DFT results

tetragonal Rb₂PdI₂Br₄ (I4/mmm) was studied in DFT (r2SCAN), where its cell length a equals 8.403 angstrom and its c-axis length equals 8.909 angstrom. Experiment gives it a = 8.41, c = 9.023 Å (diffraction).

orthorhombic ordered Hg₀.₂₅Zn₀.₇₅S₀.₅Se₀.₅ (Pmm2) was studied in hybrid DFT (HSE06), where its cell length a equals 3.995 angstrom, its b-axis lattice constant equals 4.016 angstrom, its c-axis length equals 11.43 angstrom, its density equals 5.602 g cm⁻³, its average nearest-neighbor distance ⟨dNN⟩ equals 2.428 angstrom and its average nearest-neighbor distance around Hg (CN = 4) equals 2.595 angstrom.

orthorhombic Al₂SSe₂ (Imm2) was studied in hybrid DFT (HSE06), where its cell length a equals 3.832 angstrom, its b-axis lattice constant equals 11.41 angstrom and its c-axis length equals 5.613 angstrom.

Germanium at the indium position (Ge_In) in orthorhombic BaCu₃InS₄ (Ama2) (1 out of 4) was studied in DFT (r2SCAN), where its cell length a equals 10.53 angstrom, its b-axis lattice constant equals 10.73 angstrom, its c-axis length equals 6.688 angstrom, its ⟨dNN⟩ (dopant site, 4-fold coordination) equals 2.452 angstrom and its change in cell volume per atom equals -0.539 %.

Vanadium at the silver position in delafossite AgInO₂ (R3̄m) (1 out of 13) was studied in DFT (r2SCAN), where its cell length a equals 3.292 angstrom, its c-axis length equals 18.95 angstrom, its ⟨dNN⟩ (dopant site, 2-fold coordination) equals 1.853 angstrom and its change in cell volume per atom equals 0.487 %.

Zn substituting for Pt (7-fold site) in Nb4Pt5Sn5 (P1) (1 in 10) was studied in DFT (r2SCAN), where its cell length a equals 6.262 angstrom, its b-axis lattice constant equals 7.615 angstrom, its c-axis length equals 7.585 angstrom, its ⟨dNN⟩ (dopant site, 7-fold coordination) equals 2.689 angstrom and its change in cell volume per atom equals 0.148 %.

Within DFT (r2SCAN), nickel at the copper position (Ni_Cu) in hexagonal CuCNS (P6₃mc) (1 out of 8) is found to have a cell length a of 3.762 angstrom, a c-axis length of 10.92 angstrom, an avg. dopant–NN distance of 1.855 angstrom and a change in cell volume per atom of -1.345 %.

orthorhombic ordered In₀.₈Ga₀.₂Te₀.₈Se₀.₂ (Imm2) was studied in DFT (PBEsol), where its cell length a equals 4.268 angstrom, its b-axis lattice constant equals 6.021 angstrom, its c-axis length equals 21.34 angstrom, its density equals 6.774 g cm⁻³, its average nearest-neighbor distance ⟨dNN⟩ equals 2.967 angstrom and its closest atom–atom distance equals 2.851 angstrom.

Within hybrid DFT (HSE06), lead at the cadmium position (Pb_Cd) (site 4 of 4) in monoclinic ordered Mg₀.₂Cd₀.₈S₀.₆Se₀.₄ (Cm) (1 out of 16) is found to have a cell length a of 21.93 angstrom, a b-axis lattice constant of 4.239 angstrom, a c-axis length of 5.973 angstrom, a ⟨dNN⟩ (dopant site, 4-fold coordination) of 2.838 angstrom and a change in cell volume per atom of 1.717 %.

tetragonal V₈Co (I4/mmm) was studied in DFT (r2SCAN), where its cell length a equals 8.786 angstrom and its c-axis length equals 2.978 angstrom.

Bi substituting for Mo in MoVS2Se2 (P-6m2) (1 in 4) was studied in rVV10, where its cell length a equals 3.367 angstrom, its c-axis length equals 12.47 angstrom, its ⟨dNN⟩ (dopant site, 6-fold coordination) equals 2.824 angstrom and its change in cell volume per atom equals 4.447 %.

Within r²SCAN+D3(BJ), trigonal ZrSnS₂Te₂ (P3̄m1) is found to have a cell length a of 3.863 angstrom and a c-axis length of 12.83 angstrom.